Computed values

Formula, measured, Theory, Auxiliary-field QMC bulk modulus B [GPa], V_AFQMC [Å^3/atom]
B1 LiCl, "bulk modulus = 29.8 GPa (rocksalt, 293 K), volume = 17.00 Å³/atom (diffraction)", AFQMC on the volume (with the RPA's size correction and r2SCAN's curve), 35, 16.34